Formula; Space group; Case; measured; Theory; Remark; Result
rhombohedral RuAlBi2O6; No. 146; -; -; DFT-PBE; -; magnetic moment 0.10 μB per atom
rhombohedral NbNaS3; No. 161; -; -; MACE-MPA-0+D3(BJ) (machine-learned potential); -; formation energy -0.95 eV per atom
Zn3GeTe; Pmmm; -; -; DFT (LDA); -; density of states within about 0.2 eV of the Fermi level 0.320 states/eV per atom
orthorhombic MgSiN2; No. 33; -0.8% biaxial strain parallel to (001); MgSiN2 (Pna21): smallest direct gap = 6.35 eV (film, optical transmittance); mBJ; -; computed smallest direct gap 5.790 eV
trigonal WVCN; No. 156; -; -; DFT-PBE; -; "density of states within about 0.2 eV of the Fermi level 0.203 states/eV per atom; mean Fermi velocity 2.747 10⁵ m/s"
Cu2Mn2AsSb; P4mm; -; -; DFT-PBEsol; not the ground state; "lattice constant a 3.797 Å; lattice constant c 6.320 Å; density 7.904 g/cm³; mean distance to the nearest neighbour 2.543 Å"
orthorhombic Ti2ZrHfSe8; No. 21; -0.75% biaxial strain parallel to (010); -; GFN1-xTB (tight binding); -; volume 24.0 Å³ per atom
tetragonal W2Ti; No. 139; -; -; PET-OMAD-S (machine-learned potential); -; "elastic constant C44 63.29 GPa; Poisson's ratio (Hill average) 0.357; longitudinal speed of sound in a polycrystal 4.478 km/s; transverse speed of sound in a polycrystal 2.109 km/s; elastic Debye temperature 282.4 K"
rhombohedral perovskite GaLaO3; -; -; -; DFT-PBEsol; -; energy relative to the Pm-3m structure -50.73 meV/atom
tetragonal ordered Sn0.5Ge0.5C7; No. 115; -; -; DFT-PBEsol; -; hole mass (harmonic mean over directions) 0.366 m_e
GaAlAs2; Pmc21; -; -; DFT-HSE06; -; computed band gap 1.76 eV
NbAs; I41md; -; -; DFT-PBE; doubtful: the k-mesh, or the interpolation on it, may be too coarse; lowest optical phonon at the zone centre (negative if imaginary) 142.7 cm⁻¹
Ge2PBr; -; 2D sheet, ε_biax = -1% in plane; -; DFT (LDA); -; lowest optical phonon at the zone centre (negative if imaginary) 40.76 cm⁻¹
orthorhombic SnRbCsBrI5; No. 44; -; -; DFT-PBEsol; -; formation energy -1.16 eV per atom
Mn7FeNi8; Fmmm; -; -; DFT-PBE; -; "density of states within about 0.4 eV of the Fermi level 0.816 states/eV per atom; spin polarisation near the Fermi level -49.62 %; largest spin moment on one atom 3.462 μB"
LiCaInF6; P-31c; -; -; LDA+U; -; volume 12.6 Å³ per atom
Hf3ZrC4; P4/mmm; -; -; DFT-PBEsol; -; lowest optical phonon at the zone centre (negative if imaginary) 112.1 cm⁻¹
tetragonal AlCuPt2; No. 123; -; -; EAM (force field); doubtful: it relaxed to a cell whose proportions differ from the given one's by over 8%; volume 14.0 Å³ per atom
orthorhombic Nb3TaC2N2; No. 25; -; -; DFT-r2SCAN; -; density of states within about 0.2 eV of the Fermi level 0.532 states/eV per atom
Ti3MoAl8; Amm2; +1.5% uniaxial strain along [100], other dimensions held; -; EAM (force field); -; "energy relative to the unstrained cell 0.580 meV/atom; uniaxial stress, positive in tension 0.657 GPa"
GaBPAs; R3m; -; -; DFT-r2SCAN; -; formation energy -0.06 eV per atom
monoclinic In2SbAsSeTe5; No. 6; +2% biaxial strain parallel to (001); -; PBE+D3(BJ); doubtful; density of states within about 0.2 eV of the Fermi level 0.243 states/eV per atom
tetragonal Sn2GePb; No. 115; -; -; vdW-DF2; -; volume 39.7 Å³ per atom
tetragonal Al2NiTi; No. 139; uniaxial [001] strain of +1.5%; -; MEAM (force field); doubtful: it relaxed to a cell whose proportions differ from the given one's by over 8%; volume 15.0 Å³ per atom
rhombohedral ordered Sn0.125Ge0.125Si0.75; No. 160; -; -; AM05; without LO-TO splitting; highest zone-center phonon 481 cm⁻¹
tetragonal AgTh2; No. 140; -; volume = 28.06 Å³/atom (diffraction); r²SCAN+D3(BJ)-ATM; -; volume 27.7 Å³ per atom
Zr2CSi; R-3m; -; -; DFT-PBEsol; -; volume 15.8 Å³ per atom
orthorhombic Sn2CdPb3S6; No. 65; -1.5% biaxial strain parallel to (100); -; DFT-PBEsol; -; volume 23.5 Å³ per atom
α-Si3N4; P31c; -; optical gap = 5.6 eV (powder, diffuse reflectance edge); HSEsol; -; computed smallest direct gap 6.065 eV
hexagonal MoP; -; -; -; DFT-PBE; -; "density of states within about 0.2 eV of the Fermi level 0.399 states/eV per atom; mean Fermi velocity 6.110 10⁵ m/s"
SnPtS4; P2/m; -1% biaxial strain in the (001) plane; -; PET-OMAD-S+D3(BJ) (machine-learned potential); -; "energy relative to the unstrained cell 1.285 meV/atom; mean in-plane stress, positive in tension -1.119 GPa"
In2PBr; Pmn21; +1.5% uniaxial strain along [100]; -; r²SCAN+rVV10; doubtful: the k-points may have missed a band edge, or a crossing of bands; computed band gap 0.53 eV